## CuInGeSe$_4$ (I-4, No. 82)
HSE06+D3 results
calculated min. direct gap: 1.79 eV
density: 5.71 g/cc
energy relative to the most stable decomposition products: -15 meV per atom

## FeGa$_2$O$_4$ (P2$_1$/m, No. 11)
r2SCAN+U results
total magnetic moment per atom: 0.0 μ_B/atom

## Bi$_2$Zn$_3$Te$_6$ (P31m, No. 157)
HSE results
calculated min. direct gap: 1.85 eV

## MnNiAs (Pnma, No. 62)
r2SCAN+rVV10 results
ΔH$_f$: -0.4 eV per atom

## VO2 (P42/nmc)
GGA-PBE results
V/N: 14 Å³/atom
observed: VO2 (P21/c): volume 9.84 Å³/atom (diffraction)

## NaLi$_2$BN$_2$ (P-42$_1$m, No. 113)
r²SCAN results
density: 1.90 g/cc
energy relative to the most stable decomposition products: 40 meV per atom
cohesive energy E$_c$: 4.17 eV per atom

## DyPt2In (No. 225)
GGA-PBE results
shear elastic modulus: 24 GPa
elastic modulus: 67 GPa

## Li$_2$Ba$_2$WO$_6$ (R-3m, No. 166)
HSE results
V/N: 13 Å³/atom

## FeWCl6 (R3)
r2SCAN+U+rVV10 results
V/N: 22 Å³/atom

## Sc$_2$Re$_3$Fe (P6$_3$/mmc, No. 194)
r²SCAN results
maximum on-site magnetic moment: 2.64 μB
saturation magnetization: 0.00 T
Fermi-level spin polarization magnitude: 0.0 %
energy change from FM to the most stable non-FM ordering: -22 meV per magnetic atom

## GdTe2O5Cl (Cmcm)
r2SCAN+rVV10 results
calculated energy band gap: 1.8 eV

## Ca$_3$RuAg (Im-3, No. 204)
r²SCAN results
total magnetic moment per atom: 0.0 μ_B/atom